First-principles data

Al2SiO5 [Pnnm, orthorhombic] / DD-r2SCANH / calculated maximum gap around the Fermi energy 9.134 eV / calculated energy of the lowest unoccupied state relative to the highest occupied state 9.134 eV [experimental value: band gap = 9.2 eV (andalusite, 300 K, normal-incidence specular reflectance)]
GdNbO4 [C2/c, monoclinic], iridium on the niobium site, 1 of 4 replaced / HISS (remark: doubtful) / calculated maximum gap around the Fermi energy 2.434 eV [experimental value: undoped GdNbO4 (monoclinic fergusonite, C2/c): band gap = 4.93 eV (powder, UV-vis diffuse reflectance)]
NaBaAgSnSe4 [I-4, tetragonal] / HSE06 / calculated maximum gap around the Fermi energy 1.673 eV / calculated energy of the lowest unoccupied state relative to the highest occupied state 1.673 eV
LiMnBO3 [P-6] / WC (remark: not the ground state) / calculated maximum gap around the Fermi energy 1.682 eV / calculated energy of the lowest unoccupied state relative to the highest occupied state 1.682 eV
B2NP [Pmc21, orthorhombic], sulfur on the phosphorus site, 1 of 16 replaced / LDA / calculated maximum gap around the Fermi energy 1.076 eV / calculated energy of the lowest unoccupied state relative to the highest occupied state 0.000 eV
Zn3Se2Te [P3m1, trigonal], bismuth on the selenium site (site 1 of 4), 1 of 16 replaced / HSE06 (remark: doubtful: a missing or small moment may come from starting with too little spin, or none) / calculated maximum gap around the Fermi energy 1.254 eV / total spin moment ms of the cell 0.000 μ_B / max. atomic spin moment ms 0.000 μ_B
KCdCO3F [P-6c2, hexagonal] / HISS / calculated maximum gap around the Fermi energy 5.918 eV / calculated energy of the lowest unoccupied state relative to the highest occupied state 5.918 eV [experimental value: KCdCO3F (P-6m2): optical gap = 5.46 eV (powder, UV-vis diffuse reflectance)]
Ba2GeTe2F2 [P-4m2, tetragonal], sulfur on the tellurium site, 1 of 8 replaced / HLE16 / calculated maximum gap around the Fermi energy 1.069 eV / calculated energy of the lowest unoccupied state relative to the highest occupied state 1.069 eV
SiBi4Te7 [P-3m1, trigonal] / r2SCAN+rVV10 / calculated maximum gap around the Fermi energy 0.758 eV / calculated energy of the lowest unoccupied state relative to the highest occupied state 0.758 eV
SrH12O6Cl2 [P321], Se substituting for Cl, 1 in 4 / HSE06 / calculated maximum gap around the Fermi energy 2.847 eV / calculated energy of the lowest unoccupied state relative to the highest occupied state 2.029 eV / total spin moment ms of the cell 1 μ_B / max. atomic spin moment ms 0.538 μ_B
Si7Ge4Sn3 [Cm, monoclinic], neutral tin-on-silicon antisite defect (site 5 of 7), 42 atoms per supercell / PBE0-1/3 / calculated maximum gap around the Fermi energy 2.047 eV / calculated energy of the lowest unoccupied state relative to the highest occupied state 2.047 eV
BaReF6 [R-3m, rhombohedral], manganese on the rhenium site, 1 of 8 replaced / HSE06 (remark: doubtful) / calculated maximum gap around the Fermi energy 2.161 eV
SrCuF4 [I4/mcm, tetragonal], chlorine on the fluorine site, 1 of 16 replaced / B1WC (remark: doubtful) / calculated maximum gap around the Fermi energy 3.651 eV
monoclinic CaGe2O5 / DD-PBE0 / calculated maximum gap around the Fermi energy 5.704 eV / calculated energy of the lowest unoccupied state relative to the highest occupied state 5.704 eV
CdHgC4N4Se4 [P1], Bi substituting for Se, 1 in 8 / HSE06 / calculated maximum gap around the Fermi energy 1.764 eV / calculated energy of the lowest unoccupied state relative to the highest occupied state 1.764 eV / total spin moment ms of the cell 1 μ_B / max. atomic spin moment ms 0.437 μ_B
Ag2CoAlF7 [Imma], Cl substituting for F (next to 2 Co), 1 in 28 / HISS / calculated maximum gap around the Fermi energy 4.464 eV / calculated energy of the lowest unoccupied state relative to the highest occupied state 4.464 eV / total spin moment ms of the cell 12 μ_B / max. atomic spin moment ms 2.760 μ_B
Sr2NbN3 [C2/c], Ta substituting for Nb, 1 in 4 / HSE06 / calculated maximum gap around the Fermi energy 3.442 eV / calculated energy of the lowest unoccupied state relative to the highest occupied state 3.442 eV
half-Heusler TiPtGe [F-43m], Mo substituting for Pt, 1 in 8 / DD-r2SCANH (remark: doubtful: the moment doesn't fit the electron count, so bands are partly filled on this k-mesh) / calculated maximum gap around the Fermi energy 0.518 eV / calculated energy of the lowest unoccupied state relative to the highest occupied state 0.000 eV / total spin moment ms of the cell 3.5 μ_B / max. atomic spin moment ms 0.598 μ_B
MgZnGa2Al2O8 [Imm2, orthorhombic], neutral gallium-on-aluminum antisite defect, 28 atoms per supercell / TASK / calculated maximum gap around the Fermi energy 5.374 eV / calculated energy of the lowest unoccupied state relative to the highest occupied state 5.374 eV
Ca3MgO4 [P4/mmm, tetragonal], nitrogen on the oxygen site (next to 6 Ca), 1 of 16 replaced / HSE06 / calculated maximum gap around the Fermi energy 2.631 eV / calculated energy of the lowest unoccupied state relative to the highest occupied state 2.163 eV / total spin moment ms of the cell 1 μ_B / max. atomic spin moment ms 0.541 μ_B
SnTiF6 [C2/c, monoclinic], neutral hydrogen interstitial, 48 atoms per supercell / HSE12s / calculated maximum gap around the Fermi energy 2.701 eV / calculated energy of the lowest unoccupied state relative to the highest occupied state 0.056 eV / total spin moment ms of the cell 1 μ_B / max. atomic spin moment ms 0.393 μ_B
B3Si [Imma] / HSE06@PBE / calculated maximum gap around the Fermi energy 2.187 eV / calculated energy of the lowest unoccupied state relative to the highest occupied state 2.187 eV [experimental value: band gap = 2.0 eV (diffuse reflectance)]
GaAlB2As4 [Amm2, orthorhombic], indium on the aluminum site, 1 of 4 replaced / DD-r2SCANH / calculated maximum gap around the Fermi energy 1.185 eV / calculated energy of the lowest unoccupied state relative to the highest occupied state 1.185 eV
Ga6AlPAs6 [R3m, rhombohedral] / HSE06 / calculated maximum gap around the Fermi energy 1.622 eV / calculated energy of the lowest unoccupied state relative to the highest occupied state 1.622 eV